Computed values

r2SCAN meta-GGA run on RhTaO4 [P2/c, monoclinic] finished: formation energy per atom = -2.2 eV/atom
r²SCAN+rVV10 run on RbMgWN3(1 1 0) surface [Cmcm, orthorhombic] finished: surface energy = 1.0 J m-2
r2SCAN meta-GGA run on Cs2PdAuI5 [P4/mmm] finished: formation energy per atom = -0.9 eV/atom
r2SCAN meta-GGA run on Ba4IrO7 [P-1] finished: decomposition energy (negative if stable) = 1 meV per atom
r2SCAN meta-GGA run on G-phase Zr6Pd16Si7(3 1 1) surface finished: surface energy = 1.7 J m-2
r²SCAN+U run on Mn2Si(P2O7)2 [C2/c, monoclinic] finished: formation energy per atom = -2.5 eV/atom
RPBE run on Mg4Rh7Sb6(2 1 1) surface [Im-3m, cubic] finished: ΔE_H (RPBE) = -0.35 eV
HSE06+D3 run on SnS [Pmn21] finished: V/N = 25 A^3/atom; vs measured: SnS (Pnma): volume 24.54 Å³/atom (diffraction)
r2SCAN meta-GGA run on Hg3Ti6N4 [P63/mmc] finished: bulk modulus = 162 GPa
DFT-LDA run on Pt4Ga3Ge4 [P63mc, hexagonal] finished: calculated density = 11.34 g/cm^3, decomposition energy (negative if stable) = 28 meV per atom, density of states at the Fermi level = 0.31 per eV per atom
r2SCAN meta-GGA run on TiNbSnB3 [P-6m2] finished: ⟨γ⟩_Wulff = 0.59 J m-2, area fraction of the dominant facet family in the Wulff shape = 81 %, equilibrium morphology flatness = 7.62, elongation of the Wulff polyhedron = 1, degree of sphericity of the equilibrium crystal habit = 0.51, formation energy of a 5 nm nanoparticle = -0.621 eV/atom
r2SCAN meta-GGA run on BaCaPd4Si4(0 0 1) surface [P4/nmm, tetragonal] finished: surface energy = 0.8 J m-2
HSE06 hybrid DFT run on YThAsO2 [C2/m, monoclinic] finished: calculated Eg = 1.5 eV
the study of a defect (r²SCAN, against HSE06's band edges, with one trapped carrier's self-interaction removed) run on ordered Mg0.5Zn0.5O [P3m1, trigonal], Au interstitial finished: defect formation energy E_f (EF at midgap, most favorable chemical potentials) = 3.69 eV, mid-gap formation enthalpy ΔHf of the Au interstitial (Δμ_Au = 0 relative to the element) = 3.69 eV
r²SCAN+U+rVV10 run on VF2 [P-3m1, trigonal] finished: largest atomic magnetic moment = 2.27 μ_B, saturation magnetization = 0.00 T, E(lowest non-FM order) − E(FM) = -11 meV per magnetic atom
r2SCAN meta-GGA run on Y3IrC [Cmcm, orthorhombic], He interstitial (remark: in a cell of 20 atoms) finished: binding energy Eb of one inserted He atom = -1.08 eV, relaxation volume of one He interstitial = 3.1 Å^3
r2SCAN meta-GGA run on FePt [I41/amd, tetragonal] finished: calculated density = 14.90 g/cm^3, crystal binding energy relative to isolated atoms = 5.45 eV/atom, density of states at the Fermi level = 0.737 per eV per atom; vs measured: FePt (tetraferroplatinum, tetragonal, P4/mmm): density 15.16 g/cm³
r2SCAN meta-GGA run on Zr2BN(10-18) surface [P63/mmc, hexagonal] finished: surface energy = 2.2 J m-2
r²SCAN+rVV10 run on Nb14C6NTe7Se7 [P3] finished: energy barrier for interlayer sliding = 3.55 meV/Å^2, energy barrier for interlayer sliding at the more resistant gap if two exist = 3.55 meV/Å^2
r²SCAN+rVV10 run on Bi6RhThO8(NO3)8 [Cm], (021) surface (remark: perhaps lowered by a distortion) finished: surface energy = 0.3 J m-2
r2SCAN meta-GGA run on CsTaF6 [R-3m, rhombohedral] finished: calculated Eg = 7.0 eV
r2SCAN meta-GGA run on Hf3Pt2B4 [Immm, orthorhombic] finished: V/N = 12 A^3/atom
r2SCAN meta-GGA run on Li17Al17As4Se8S20 [P-42m, tetragonal] finished: bulk modulus = 49 GPa
r²SCANh run on Ni4In2RhRuO12 [R3] finished: calculated density = 6.80 g/cm^3, decomposition energy (negative if stable) = 78 meV per atom
HSE06 hybrid DFT run on Na7Pr16CuGeRu7O48 [P-1] finished: formation energy per atom = -2.4 eV/atom
r2SCAN meta-GGA run on Ni8Cu3In4Sn4 [Amm2, orthorhombic] finished: formation energy per atom = -0.1 eV/atom
r²SCAN+U run on YFe2O5 [Pbam, orthorhombic] finished: largest atomic magnetic moment = 3.72 μ_B, saturation magnetization = 0.00 T, E(lowest non-FM order) − E(FM) = -77 meV per magnetic atom
r2SCAN meta-GGA run on Zn2AuScO4 [P-3m1, trigonal] finished: calculated density = 7.09 g/cm^3, decomposition energy (negative if stable) = 13 meV per atom, crystal binding energy relative to isolated atoms = 4.75 eV/atom
r2SCAN meta-GGA run on UPt2Si2 [P4/nmm, tetragonal] finished: total magnetic moment per atom = 0.0 μ_B/atom
r2SCAN meta-GGA run on KYPt4 [R-3m, rhombohedral] finished: E_surf for the lowest-energy termination of the most easily formed face = 0.41 J m-2, WF of the most easily formed facet in its most stable termination = 1.53 eV
the study of a defect (r²SCAN+rVV10, along one configuration coordinate) run on HfTe8Cl6 [P-1], S on Cl's site finished: Huang–Rhys parameter S of the defect center = 24.5, room-temperature linewidth of the acceptor emission band = 0.32 eV
r2SCAN meta-GGA run on Hf4Ti2Os4Au3 [I4/mmm, tetragonal] finished: total magnetic moment per atom = 0.0 μ_B/atom